Calculations on GaIn3P3Sb (Cm) with PBEsol yield a shear modulus (Hill average) of 28.06 GPa, a Young's modulus (Hill average) of 72.60 GPa, a Poisson's ratio (Hill average) of 0.294, a Vickers hardness (empirical estimate) of 4.236 GPa, a longitudinal speed of sound in a polycrystal of 4.382 km/s and a transverse speed of sound in a polycrystal of 2.367 km/s. With r2SCAN, we obtain for Mg2Zn3STe4 (R3m, rhombohedral) a volume of 28.3 Å³/atom. Calculations on HfCoGe2 (P4/nmm, tetragonal) ((110)-plane biaxial strain: +3%) with PET-OMat-S (machine-learned potential) yield an energy relative to the unstrained cell of 22.73 meV/atom and a mean in-plane stress, positive in tension of 7.273 GPa. Calculations on Zr4TiVN6 (P3m1) with PBEsol yield a formation energy of -1.75 eV/atom. Calculations on nickel monoboride (I41/amd, tetragonal) with WC yield a calculated band gap of 0.00 eV. When NiB (Cmcm) is measured, the band gap is 0 eV (metallic, no gap). With PBEsol, we obtain for Nb2CSi (Pmn21, orthorhombic) a bulk modulus of 187 GPa. Calculations on YCo2BSi (I4mm) with HSE06 (remark: without LO-TO splitting) yield a highest zone-center phonon of 491 cm-1. Calculations on CaO3 (Aea2) with BLYP yield a mean electronic relative permittivity of 3.167 and a long-wavelength refractive index (mean over directions) of 1.780. With r2SCAN, we obtain for Fe3GaSi2 (P6/mmm) (+0.8% biaxial strain in the (0001) plane) a lattice constant a of 4.955 Å, a lattice constant c of 3.856 Å, a density of 5.942 g/cm³, a mean distance to the nearest neighbour of 2.414 Å, a shortest distance from Si to its first shell of neighbours of 2.401 Å and a longest distance from Si to its first shell of neighbours of 2.401 Å. Calculations on Al5N2As2Sb (R3m, rhombohedral) with r2SCAN+SOC (remark: doubtful: it includes the strain energy of another functional's geometry) yield a formation energy of -0.41 eV/atom. Calculations on V4CrNi (P4/mmm) with optB86b-vdW yield a density of states within about 0.2 eV of the Fermi level of 1.281 states/eV per atom. Calculations on Ba2CaAl2As4 (C2/m) with PBEsol (remark: doubtful: the gap is so narrow that the bands may be crossed or inverted) yield a calculated band gap of 0.14 eV. With r2SCAN, we obtain for YSc2InN4 (I-4m2, tetragonal) a lattice constant a of 4.662 Å, a lattice constant c of 9.294 Å, a density of 5.749 g/cm³, a mean distance to the nearest neighbour of 2.258 Å, a shortest distance from Y to its first shell of neighbours of 2.333 Å and a longest distance from Y to its first shell of neighbours of 2.403 Å. Calculations on CdGaAsS (R3m, rhombohedral) with HSE12 yield a calculated band gap of 1.70 eV. With HSE06, we obtain for strontium dichloride (Pnma, orthorhombic) a calculated band gap of 6.74 eV. Experiment gives SrCl2 (Fm-3m) a band gap of 7.5 eV. Calculations on Sn3Se4Te2 (P-3m1, trigonal) ([11-20] axis strained by +1.6%, remaining dimensions unchanged) with r2SCAN+D3(BJ) yield a density of states within about 0.2 eV of the Fermi level of 0.132 states/eV per atom, an energy relative to the unstrained cell of 1.705 meV/atom and a uniaxial stress, positive in tension of 1.258 GPa. With HSE06, we obtain for Zr4Ga2CN (P-3m1, trigonal) (remark: doubtful: the average over energy may be far from the value at the Fermi level itself, and can even change the other way) a density of states within about 0.2 eV of the Fermi level of 0.275 states/eV per atom. With HSE06, we obtain for Sc2S3 (C2/m) (-1.5% uniaxial strain along [010]) a calculated smallest direct gap of 2.259 eV. In the lab, unstrained Sc2S3 (Fddd) shows a band gap of 2.8 eV. With SevenNet-0 (machine-learned potential), we obtain for In5Ga2Sb5As2 (R3m, rhombohedral) (at p = 3 GPa) (remark: without LO-TO splitting) a highest zone-center phonon of 201 cm-1. Calculations on disodium peroxide (C2/m, monoclinic) with GW (G₀W₀@r2SCAN) yield a calculated smallest direct gap of 5.474 eV. With PBEsol, we obtain for TlAlS2 (C2/c) a calculated smallest direct gap of 1.293 eV. With r2SCAN, we obtain for Ag2In (C2/c) a density of states within about 0.2 eV of the Fermi level of 0.288 states/eV per atom. Calculations on Mg2RuH6 (Fm-3m, cubic) with GW (G₀W₀@PBE) yield a calculated smallest direct gap of 4.290 eV. Calculations on Pd2In3 (P-3m1, trigonal) with r2SCAN+SOC yield a formation energy of -0.55 eV/atom. In experiments on it, the formation enthalpy is -276.1 kJ/mol (powder, 320 K, tin solution calorimetry). With r2SCAN, we obtain for MgYNiCu (F-43m, cubic) a density of 5.623 g/cm³, a mean distance to the nearest neighbour of 2.827 Å, a lattice constant a of 6.528 Å and a mean distance from the Y site to its 8 nearest neighbours of 2.827 Å. With PET-OMat-S (machine-learned potential), we obtain for Ca4S3Se (P4/mmm) a mean lattice thermal conductivity at 300 K of 10.64 W/(m K), a lattice thermal conductivity across the c axis at 300 K of 11.89 W/(m K), a lattice thermal conductivity along the c axis at 300 K of 8.135 W/(m K) and a mean lattice thermal conductivity at 300 K with a single isotope of each element of 11.10 W/(m K). With r2SCAN, we obtain for YBi3O2S4 (Cm) a mean distance from Bi to its 2 nearest neighbours of 2.353 Å and a mean distance from Y to its 2 nearest neighbours of 2.249 Å. With r2SCAN, we obtain for SrCu2 (Fd-3m, cubic) (remark: doubtful) a Drude plasma energy (mean over directions) of 2.778 eV. With MACE-MPA-0 (machine-learned potential), we obtain for NaCd2GaO4 (I-42m, tetragonal) (in the AgCd2GaO4 lattice) (remark: without LO-TO splitting) a highest zone-center phonon of 580 cm-1. With r2SCAN0, we obtain for MgZnO2 (P4/nmm, tetragonal) (at p = 8 GPa) a calculated smallest direct gap of 6.365 eV. Measurements on MgZnO2 (alloy, P63mc) find a band gap of 4.5 eV (film). Calculations on NbWSe2Te2 (P3m1) with r2SCAN+rVV10 (remark: without LO-TO splitting) yield a highest zone-center phonon of 291 cm-1. Calculations on Ba2IrO4 (I4/mmm, tetragonal) ((110)-plane biaxial strain: -0.5%) with HSE06 yield a lowest optical phonon at the zone centre (negative if imaginary) of 94.61 cm⁻¹.